{"compound": "scandium cobalt phosphide Sc₃Co₄P₄", "space_group": "Immm", "method": "DFT-r2SCAN", "maximum on-site magnetic moment [Bohr magnetons]": 0.54, "μ0M [T]": 0.00, "absolute DOS spin polarization at EF [%]": 0.00, "energy gain of the FM state over the most stable alternative spin configuration [meV per magnetic atom]": -9}
{"compound": "Ba(ClO3)2", "space_group": "Fdd2", "method": "PBEsol ΔSCF, scaled to measurement", "estimated E_abs (Ce³⁺, lowest 4f→5d) [eV]": 4.50}
{"compound": "copper cadmium phosphide Cu₂Cd₃P₁₀", "space_group": "R3m", "method": "HSE06 with spin-orbit coupling where it matters, averaged at 300 K, over all directions", "average hole effective mass (HSE06) [m₀]": 0.49}
{"compound": "Al31C16SbSe8S8", "space_group": "P1", "method": "r2SCANh", "calculated band gap in the presence of spin-orbit coupling [eV]": 1.17, "mass density [g cm⁻³]": 3.32, "decomposition energy (negative if stable) [meV per atom]": 66}
{"compound": "Cu8AgAl27As18Se18", "space_group": "P-4m2", "method": "r2SCANh", "total magnetic moment per atom [μB per atom]": 0.00}
{"compound": "FeNi12Si3", "space_group": "P4/mmm", "method": "DFT-r2SCAN", "remark": "the magnetic order is undecided", "total magnetic moment per atom [μB per atom]": 0.40}
{"compound": "scandium silicide Sc₅Si₄", "space_group": "Cmce", "system": "(001) facet", "method": "DFT-r2SCAN", "surface energy [J/m^2]": 1.40}
{"compound": "NbNi", "space_group": "R-3m", "system": "(10-14) surface", "method": "DFT-r2SCAN", "surface energy [J/m^2]": 2.61}
{"compound": "magnesium cadmium zinc telluride MgCdZn₂Te₄", "space_group": "I-42m", "method": "the study of doping limits (r2SCAN, against HSE06's band edges)", "n-type doping limit (E_CBM − EF) [eV]": 0.11, "p-type doping limit relative to the valence band maximum [eV]": -0.18, "lesser of the p-type doping limit above EV and the n-type doping limit below EC [eV]": -0.18}
{"compound": "Th₂CN", "space_group": "R-3m", "method": "DFT-PBEsol", "mass density [g cm⁻³]": 11.36, "decomposition energy (negative if stable) [meV per atom]": 7, "Fermi-level density of states [per eV per atom]": 0.36}
{"compound": "Ac-Au-Cd compound AcAu₂Cd₄", "space_group": "P4₂/mnm", "system": "(221) facet", "method": "DFT-r2SCAN", "surface energy [J/m^2]": 0.77}
{"compound": "lanthanum rhodium arsenide La₃Rh₇As₄", "space_group": "C2/m", "system": "(001) facet", "method": "DFT-r2SCAN", "surface energy [J/m^2]": 1.13}
{"compound": "dinickel germanide", "space_group": "P6₃/mmc", "method": "DFT-r2SCAN", "mean atomic volume [Å³/atom]": 11.5}
{"compound": "Tb-Cu-Al compound TbCu₂Al₃", "space_group": "P6/mmm", "method": "DFT-r2SCAN", "remark": "4f moments left out", "total magnetic moment per atom [μB per atom]": 0.00}
{"compound": "scandium silicide Sc₅Si₃", "space_group": "P6₃/mcm", "system": "(10-10) facet", "method": "DFT-PBEsol", "surface energy [J/m^2]": 1.69}
{"compound": "Ga15WSe40", "space_group": "P1", "method": "DFT-HSE06", "calculated energy gap [eV]": 1.29}
{"compound": "AgMoO₂(AsO₄)", "space_group": "P2₁2₁2₁", "system": "(001) facet", "method": "DFT-r2SCAN", "surface energy [J/m^2]": 0.48}
{"compound": "barium magnesium antimonide BaMg₅Sb₄", "space_group": "P-3m1", "method": "DFT-r2SCAN", "r2SCAN electronic dielectric constant": 10.01}
{"compound": "Cu₂ZnSiTe₂S₂", "space_group": "C2", "method": "r2SCAN+rVV10", "formation energy per atom [eV per atom]": -0.40}
{"compound": "zirconium tantalum nitride Zr₃TaN₄", "space_group": "R-3m", "method": "DFT-r2SCAN", "B0 [GPa]": 283}
{"compound": "zinc gallium sulfide Zn₂₆GaS₂₇", "space_group": "F-43m", "method": "r2SCANh", "mass density [g cm⁻³]": 4.10, "decomposition energy (negative if stable) [meV per atom]": 33}
{"compound": "rubidium potassium telluride RbKTe₂", "space_group": "P-62m", "method": "r2SCAN+rVV10", "B0 [GPa]": 15}
{"compound": "barium strontium iridium oxide Ba₅SrIr₄O₁₈", "space_group": "C2", "method": "DFT-r2SCAN", "mass density [g cm⁻³]": 7.57, "decomposition energy (negative if stable) [meV per atom]": 8, "cohesive energy per atom [eV per atom]": 5.17}
{"compound": "YNiIn", "space_group": "P-62m", "method": "DFT-r2SCAN", "total magnetic moment per atom [μB per atom]": 0.00}
{"compound": "tantalum niobium carbide Ta₃NbC₄", "space_group": "Cmmm", "system": "neutral missing C atom, μ_C at the C-rich limit", "method": "DFT-r2SCAN", "formation energy E_f [eV]": 0.40}
{"compound": "Cs₃KEu₄Mo₈O₃₂", "space_group": "P1", "method": "DFT-HSE06", "mass density [g cm⁻³]": 4.54, "decomposition energy (negative if stable) [meV per atom]": 9}
{"compound": "Y₄CO₃", "space_group": "P2/c", "method": "DFT-r2SCAN", "mass density [g cm⁻³]": 5.95, "decomposition energy (negative if stable) [meV per atom]": 41, "cohesive energy per atom [eV per atom]": 6.64, "Fermi-level density of states [per eV per atom]": 0.25}
{"compound": "Mg₃Fe₃(AsO₄)₄", "space_group": "P2₁/c", "method": "r2SCAN+U", "rigidity modulus [GPa]": 35, "E [GPa]": 89}
{"compound": "magnesium mercury sulfide MgHg₃S₄", "space_group": "P-43m", "method": "DFT-HSE06", "calculated energy gap [eV]": 1.33}
{"compound": "titanium tin oxide Ti₃SnO", "space_group": "Cmcm", "method": "DFT (LDA)", "Wulff-averaged surface energy [J/m^2]": 1.69, "proportion of the equilibrium particle surface occupied by the dominant facet type [%]": 48, "flatness of the Wulff construction": 1.12, "elongation of the equilibrium crystal shape": 1.13, "sphericity Ψ of the equilibrium particle shape": 0.92, "5 nm particle formation energy [eV per atom]": -1.258}
{"compound": "bismuth telluride Bi₃Te₄", "space_group": "R-3m", "method": "r2SCAN+rVV10, for its lowest face", "surface energy γ [J/m^2]": 0.17, "work function [eV]": 4.43}
{"compound": "magnesium tin oxide MgSn₂O₃", "space_group": "Pnma", "method": "DFT-r2SCAN", "mass density [g cm⁻³]": 5.47, "decomposition energy (negative if stable) [meV per atom]": 98, "cohesive energy per atom [eV per atom]": 4.60}